Simulation summary

1. Sb2OSeS (space group C2/m), holes: r²SCAN with spin–orbit coupling (remark: The undoped crystal's own electrons and holes change the coefficient by 10 μV/K or more up to 10¹⁸ per cm³ at 900 K, and the second set's often at heavier doping and lower temperature too. Those values hang on the gap, and on giving electrons and holes the same relaxation time. r2SCAN usually makes a gap too narrow. HSE06 gives these bands a gap of 1.57 eV) Seebeck coefficient at 900 K and a carrier concentration of 1e+18 cm⁻³ 651 μV/K, Seebeck coefficient at 900 K and a carrier concentration of 1e+19 cm⁻³ 542 μV/K, Seebeck coefficient at 900 K and a carrier concentration of 1e+20 cm⁻³ 346 μV/K, Seebeck coefficient at 900 K and a carrier concentration of 1e+21 cm⁻³ 158 μV/K
2. Y3Bi5O12 (space group I-43m): r2SCAN minimum Bi–O interatomic distance 2.07 Å, minimum Y–O interatomic distance 2.27 Å
3. NbSiO4 (space group I41/amd): HSE06 ε_inf 4.11, optical refractive index 2.03, Δn 0.111, reflectance in the transparent region below the gap 0.115, αe 7.78 Å³ per formula unit
4. defect chalcopyrite CdGa2Se4 (space group I-4), at 600 K: r²SCAN+rVV10 κ_lat (a axis) 2.1 W/(m·K), b-direction phonon thermal conductivity kph 2.1 W/(m·K), lattice thermal conductivity along the c axis 2.5 W/(m·K)
5. MgCu2-type SrAl2: r2SCAN max. phonon frequency 289 1/cm, mean vibrational frequency 168 1/cm, Debye characteristic temperature from the first moment of the phonon spectrum 322 K, maximum phonon gap 7 1/cm, zero-point vibrational energy 31.2 meV/atom, gravimetric heat capacity at constant volume (298 K) 0.498 J g⁻¹ K⁻¹
6. Ca2GeO4 (space group P21/c): r2SCAN rms atomic displacement of calcium per Cartesian direction at 298 K 0.088 Å, rms atomic displacement of germanium per Cartesian direction at 298 K 0.069 Å, rms atomic displacement of oxygen per Cartesian direction at 298 K 0.099 Å
7. BaZnF4 (space group Cmc21): r2SCAN rms displacement u_rms of Ba along [100] at T = 298 K 0.083 Å, Ba rms displacement from equilibrium along b, ⟨u_b²⟩^(1/2), at 298 K 0.145 Å, r.m.s. amplitude of thermal vibration of Ba along the c-axis at T = 298 K 0.122 Å, rms displacement u_rms of Zn along [100] at T = 298 K 0.095 Å, Zn rms displacement from equilibrium along b, ⟨u_b²⟩^(1/2), at 298 K 0.092 Å, r.m.s. amplitude of thermal vibration of Zn along the c-axis at T = 298 K 0.089 Å
8. rock-salt RbBr (space group Fm-3m): r²SCAN and r²SCAN+rVV10 static dielectric constant 4.5 [lab value: static permittivity 4.9]
9. Nb5Sb4 (space group I4/m): r2SCAN ħω_ph at 50% of cumulative ρ(77 K) 13 meV
10. Zn3GaB6PO12 (space group R3m): r2SCAN rms atomic displacement of zinc per Cartesian direction at 0 K 0.041 Å, rms atomic displacement of gallium per Cartesian direction at 0 K 0.037 Å, rms atomic displacement of boron per Cartesian direction at 0 K 0.048 Å, rms atomic displacement of phosphorus per Cartesian direction at 0 K 0.045 Å, rms atomic displacement of oxygen per Cartesian direction at 0 K 0.049 Å
11. Ga(IO3)3 (space group P6_3): r2SCAN (remark: without LO-TO splitting) top zone-centre optical mode 833 1/cm
12. Sr2EuRuO6 (space group P21/c): r2SCAN phonon contribution to the Helmholtz free energy (T = 50 K) 54 meV/atom, phonon contribution to the Helmholtz free energy (T = 100 K) 52 meV/atom, phonon contribution to the Helmholtz free energy (T = 200 K) 40 meV/atom, phonon contribution to the Helmholtz free energy (T = 298 K) 19 meV/atom, phonon contribution to the Helmholtz free energy (T = 600 K) -82 meV/atom, phonon contribution to the Helmholtz free energy (T = 1000 K) -274 meV/atom